With r²SCAN, we obtain for Ti4GeSi7 (P-1) a surface energy of the most stable facet and termination of 1.31 J/m^2 and an electron work function for the energetically most favorable surface orientation and termination of 4.17 eV.
Calculations on the (10-1) surface plane of CuNbTe2 (P21/m, no. 11) with r²SCAN+rVV10 yield a surface energy γ of 0.40 J/m^2.
Calculations on CoPd3Si8 (Pm-3m, no. 221) with r²SCAN yield a magnetic moment of 0.00 μB per atom.
With r²SCAN, we obtain for Ag2HgSiO4 (P212121, no. 19) (spin-unpolarized) a volume of 14.2 Å³/atom.
With r²SCAN, we obtain for the (10-13) surface plane of AuZn3 (P63/mmc, no. 194) an E_vac − EF of 4.40 eV.
With an optimally tuned hybrid (PBE-based), we obtain for AgZn2InTe4 (I-42m) a tuned amount of Fock exchange in the short range of 32.1 % and a position variance ⟨r²⟩ − ⟨r⟩² of the tuning Wannier function of 3.36 Å².
With r²SCAN+rVV10, we obtain for Ag4CdGe2S7 (Cc, no. 9) (spin-unpolarized) a volume of 22.2 Å³/atom. Measurements on Ag4CdGe2S7 (Cc) find a volume of 22.37 Å³/atom (diffraction).
With r²SCAN, we obtain for Y2Ti3O9 (Pna21, no. 33) (spin-unpolarized) a volume of 11.7 Å³/atom.
Calculations on the (102) surface plane of BaPtZn (Pnma, no. 62) with r²SCAN yield a surface energy γ of 0.59 J/m^2.
Calculations on Sc5SiTe5 (C2/m) with r²SCAN yield a magnetic moment of 0.00 μB per atom.
Calculations on the (221) surface plane of Ti3GaH (Pm-3m, no. 221) with r²SCAN yield an E_vac − EF of 3.94 eV.
Calculations on the (221) surface plane of Gd3CuO6 (Cmc21, no. 36) with r²SCAN+U yield a surface energy γ of 0.97 J/m^2.
With r²SCAN+rVV10, we obtain for Bi3O3S (R-3, no. 148) a volume of 19.5 Å³/atom.
With the study of adsorption in HSE06+D4 (starting from r²SCAN's structures), we obtain for the (001) surface plane of MgZr2Cu (P4mm, no. 99) an energy change on hydrogen adsorption using the HSE06 hybrid functional with Grimme's D4 dispersion of -0.55 eV, an energy change on sulfur adsorption using the HSE06 hybrid functional with Grimme's D4 dispersion of -2.97 eV and a difference in adsorption energies ΔE_ads(H) − ΔE_ads(S) from D4-corrected HSE06 of 2.42 eV.
Calculations on the (001) surface plane of HfMoN (P4/nmm, no. 129) with r²SCAN yield a non-dissociative H2O adsorption energy with the r2SCAN functional of -0.70 eV.
With HSE, we obtain for Bi2TeO6 (C2/c, no. 15) a ΔEf of -0.96 eV atom⁻¹.
Calculations on Bi3Ta12WO36 (P1, no. 1) with r²SCAN (remark: the magnetic order is undecided) yield a magnetic moment of 0.06 μB per atom.
With vdW-DF3-opt2, we obtain for KSbCl4 (P2/c, no. 13) a volume of 29.2 Å³/atom.
With r²SCAN, we obtain for the (101) surface plane of ScPtGe (Pnma, no. 62) a non-dissociative H2 adsorption energy with the r2SCAN functional of -0.27 eV.
Calculations on W11Al4 (P42/mnm, no. 136) with r²SCAN yield a ΔEf of -0.03 eV atom⁻¹.
With r²SCAN, we obtain for beta-Au2Al a density of 14.19 g/cc, a decomposition energy (negative if stable) of 9 meV/atom, an E_coh of 3.79 eV atom⁻¹ and a DOS at the Fermi level of 0.24 per eV per atom.
With HSE, we obtain for SmNbO4 (C2/c, no. 15) (remark: 4f levels left out) a calculated minimum direct band gap of 5.35 eV. When SmNbO4 (C2/c) is measured, the band gap is 4.95 eV (monoclinic fergusonite, powder, UV-vis diffuse reflectance).
Calculations on RbKSiS3 (C2/m) with PBE0 yield a DFT-PBE0 energy gap Eg of 4.59 eV.
With r²SCAN, we obtain for the (100) surface plane of Sc6Ga2O (Fm-3m, no. 225) a non-dissociative H2 adsorption energy with the r2SCAN functional of -0.19 eV.
Calculations on the (10-11) surface plane of Ta5Al3C (P63/mcm, no. 193) with r²SCAN yield a surface energy γ of 2.67 J/m^2.
With r²SCAN, we obtain for the (121) surface plane of Co4Pt (I4/m, no. 87) a non-dissociative H2S adsorption energy with the r2SCAN functional of -0.65 eV.
Calculations on La3MnGaS7 (P63) with r²SCAN yield a maximum local moment m_max of 4.24 μ_B, a μ0M of 0.00 T and an energy change from FM to the most stable non-FM ordering of -94 meV per magnetic atom.
Calculations on α-SrTa2O6 with r²SCANh yield a calculated band gap Eg of 4.68 eV. As measured, it has a band gap of 4.4 eV (powder, diffuse-reflection absorption spectroscopy).
Calculations on the (001) surface plane of CaLa4N4 (I4/m, no. 87) with GGA-PBEsol yield a surface energy γ of 0.65 J/m^2.
With r²SCAN, we obtain for a neutral V_O center in Ca3Al2O6 (I4/mmm, no. 139) (O-rich) a defect formation enthalpy ΔHf of 6.58 eV.
With r²SCAN+rVV10, we obtain for Sc4AsS2 (Cmcm) an elastic shear modulus of 51 GPa and an E of 131 GPa.
With r²SCAN, we obtain for MnCo2Ni8 (C2/m, no. 12) (remark: 69% if the elements aren't told apart) a relative area of the most exposed facet family in the Wulff construction of 35 %.